Compound & Space group & System & Method & Remark & Result & experiment \\
\hline
NiAu4Cu5 & P4/mmm & - & DFT-PBEsol & - & atomic volume 13.5 A^3/atom & - \\
monoclinic Sr7In3O2 & #10 & - & MS-B86bl & - & average DOS within approximately ±0.4 eV of the Fermi level 0.435 states/eV per atom & - \\
tetragonal Ca5Zn4Ga & #123 & (101)-oriented surface, 10.6 Å thick film & r2SCAN+SOC & doubtful: it includes the strain energy of another functional's geometry & surface energy per unit area 0.91 J/m2 & - \\
tetragonal MgMnCu2S4 & #121 & (100)-oriented surface, 13.3 Å thick film & PET-OMat-S (machine-learned potential) & - & surface energy per unit area 0.65 J/m2 & - \\
rhombohedral SnGe3PbC5 & #160 & - & SG4 & doubtful: it includes the strain energy of another functional's geometry & formation enthalpy 0.82 eV per atom & - \\
monoclinic ordered Cs0.5Rb0.5Ag3TeS & #8 & - & DFT-r2SCAN & - & CBM effective mass 0.52 m₀ & - \\
orthorhombic Pd2Ge3 & #62 & (001)-oriented surface, 6.3 Å thick film & DFT-r2SCAN & - & mean nearest-neighbour distance 2.477 angstrom; distance between the top and bottom atomic planes of the slab 5.702 angstrom; shortest interatomic distance d_min 2.459 angstrom & - \\
tetragonal HfPd2Ag & #123 & - & DFT-r2SCAN & - & average DOS within approximately ±0.4 eV of the Fermi level 0.331 states/eV per atom & - \\
rhombohedral ordered Hf0.75Ti0.25Te2 & #166 & isolated sheet, thickness of 3 layers & HISS & doubtful & average DOS within approximately ±0.2 eV of the Fermi level 0.084 states/eV per atom & - \\
tetragonal LaTiGe & #129 & - & DFT-r2SCAN & doubtful & magnetization M 0.14 Bohr magnetons per atom & - \\
FeGe2 & I4/mcm & - & DFT-PBEsol & - & average DOS within approximately ±0.2 eV of the Fermi level 0.494 states/eV per atom; spin polarisation near the Fermi level -25.83 %; maximum local spin moment 1.181 μB & ordered moment = 1.2 μB (for Fe) \\
Co4Fe4Pd3PtNi4 & C2/m & - & DFT-HSE06 & - & magnetization M 1.60 Bohr magnetons per atom & - \\
trigonal Zr3Co8In & #156 & Fe_Co defect (site 2 of 4), 1 in every 24 substituted & DFT-HSE06 & - & average DOS within approximately ±0.4 eV of the Fermi level 0.388 states/eV per atom; spin polarisation near the Fermi level 0.80 %; total spin moment m_s of the cell 37.16 μB; maximum local spin moment 3.259 μB & - \\
trigonal Zr2Pd4ZnAl & #164 & In_Pd defect (next to 4 Pd, 3 Zn and 4 Zr), 1 in every 16 substituted & DFT-HSE06 & - & average DOS within approximately ±0.4 eV of the Fermi level 0.441 states/eV per atom & - \\
trigonal ordered Hf0.75Ti0.25As & #156 & - & PET-OMat-S (machine-learned potential) & - & C44 109.4 GPa; Hill-averaged Poisson ratio 0.272; longitudinal sound speed in the polycrystalline material 4.734 km s⁻¹; shear sound speed (polycrystalline) 2.647 km s⁻¹; Debye temperature (elastic) 326.6 K & - \\
Mg3TaIr4 & P4/mmm & - & DFT-PBEsol & - & lattice parameter along the a axis 4.378 angstrom; unit cell dimension c 6.209 angstrom & - \\